Computed values

Al$_2$GaPAs$_2$ (Imm2, #44) was studied in DFT (PBEsol), where its volume equals 22.0 Å³/atom.
CaFe2C2 (I4/mmm) was studied in MS2 (remark: doubtful: it includes the strain energy of another functional's geometry), where its enthalpy of formation equals 0.06 eV per atom.
NaCd$_2$InS$_4$ (I$\bar{4}$2m, #121) was studied in DFT (PBEsol), where its bulk modulus B$_0$ equals 49 GPa.
Within r2SCAN+D3(BJ), C$_4$H$_6$Cl$_{10}$Si$_4$ (P$\bar{1}$, #2) (external pressure of 8 GPa) is found to have a conduction-band effective mass of 0.97 m₀.
Within DFT (PBEsol), LaCoGe (P4/nmm, #129) ((001) plane strained biaxially by -1.5%) is found to have a volume of 19.6 Å³/atom. Experiment gives unstrained LaCoGe (P4/nmm) a volume of 20.60 Å³/atom (diffraction).
Within rev-vdW-DF2, InSH (Pm) (+1% uniaxial strain along [001]) is found to have a conduction-band effective mass of 0.31 m₀.
AgS (C2/c, #15) was studied in WC, where its calculated bandgap energy equals 0.00 eV.
chromium(III) chloride (Pm$\bar{3}$m, #221) was studied in PBEsol+DMFT (remark: not the ground state), where its maximum PM-phase persistent d-shell moment equals 3.002 μ_B and its maximum instantaneous local moment of a d shell equals 3.158 μ_B.
Within hybrid DFT (HSE06), CoRu$_5$Sn$_6$ (C2/m, #12) (+2.4% (001) biaxial strain, out-of-plane dimension fixed) (remark: doubtful: the cell isn't fully relaxed) is found to have a DOS near E$_F$ (about ±0.4 eV) of 0.331 states/eV per atom, a spin polarization P close to the Fermi level of -27.15 %, a largest local magnetic moment (spin contribution) of 2.004 μ_B, a strain energy of -3.664 meV/atom and a half-trace of the in-plane stress tensor (compression negative) of 6.653 GPa.
Nb$_5$Sb (Cmmm, #65) was studied in DFT (r2SCAN), where its volume equals 18.5 Å³/atom.
Within DFT (r2SCAN), Fe$_{13}$Ge$_3$ (Pm$\bar{3}$m, #221) ((001) plane strained biaxially by +1.5%) is found to have a DOS near E$_F$ (about ±0.4 eV) of 0.628 states/eV per atom, a spin polarization P close to the Fermi level of -43.93 % and a largest local magnetic moment (spin contribution) of 2.890 μ_B.
MnFePtNi (Pmmm, #47) was studied in TPSS (remark: doubtful: it includes the strain energy of another functional's geometry), where its enthalpy of formation equals -0.19 eV per atom.
Within EAM (force field), Mo$_8$Pd (I4/mmm, #139) (remark: without LO-TO splitting) is found to have a top zone-centre optical mode of 253 cm⁻¹.
Cr$_2$Co (Fd$\bar{3}$m, #227) was studied in LAK, where its calculated bandgap energy equals 0.00 eV.
Within BEEF-vdW, Ir$_2$NiCuAl$_6$ (Amm2, #38) (external pressure of 5 GPa) is found to have a reflectance at 589 nm of 44.89 %, a refractive index at a wavelength of 589 nm of 3.121, an optical constant k at λ = 589 nm of 2.381, a refractive index at a wavelength of 193 nm of 1.881 and an optical constant k at λ = 193 nm of 2.431.
orthorhombic ZrGeSiN4 (Imma) (+1% (001) biaxial strain) was studied in DFT (PBEsol) (remark: doubtful: the gap is so narrow that the bands may be inverted), where its directional harmonic mean hole mass ⟨1/m$_h$*⟩⁻¹ equals 0.723 m₀.
Within DFT (PBEsol), MnPtSe$_4$ (C2/m, #12) is found to have a magnetic moment per atom of 0.48 μB per atom.
Within DFT (r2SCAN), sodium hydrogen selenide (P2$_1$/m, #11) (remark: doubtful) is found to have a directional harmonic mean hole mass ⟨1/m$_h$*⟩⁻¹ of 0.707 m₀.
Ta$_6$MoW$_4$Ru (Imm2, #44) was studied in r2SCAN+rVV10 (remark: doubtful: it includes the strain energy of another functional's geometry), where its enthalpy of formation equals -0.20 eV per atom.
Within SevenNet-l3i5 (machine-learned potential), PdNi$_2$Ag$_2$In (P3m1, #156) is found to have an elastic stiffness coefficient c$_{11}$ of 198.1 GPa, an elastic stiffness coefficient c$_{12}$ of 119.5 GPa, an elastic stiffness coefficient c$_{13}$ of 84.78 GPa, an elastic stiffness coefficient c$_{33}$ of 196.4 GPa and an elastic stiffness coefficient c$_{44}$ of 18.41 GPa.
Within PET-OMat-S (machine-learned potential), Hf$_3$Fe$_4$Al (R$\bar{3}$m, #166) is found to have an elastic stiffness coefficient c$_{44}$ of 99.43 GPa, a Poisson's ratio (Voigt–Reuss–Hill average) of 0.281, a v$_L$ (polycrystal) of 5.016 km s⁻¹, a polycrystalline shear wave velocity of 2.769 km s⁻¹ and a Debye temperature Θ$_D$ from the average sound velocity of 377.1 K.
C$_{18}$H$_{19}$F$_2$FeN$_6$O$_3$S$_2$ (Cc, #9) was studied in rVV10 (remark: doubtful: the run may have ended in a false, metastable or unconverged electronic or spin state), where its bulk modulus B$_0$ equals 18 GPa.
Hf2ReMn3 (R-3m) was studied in optPBE-vdW, where its enthalpy of formation equals -0.34 eV per atom.
Within PET-OMat-S+D3(BJ) (machine-learned potential), lithium gallium selenide (Ibam, #72) is found to have a bulk modulus B$_0$ of 27 GPa.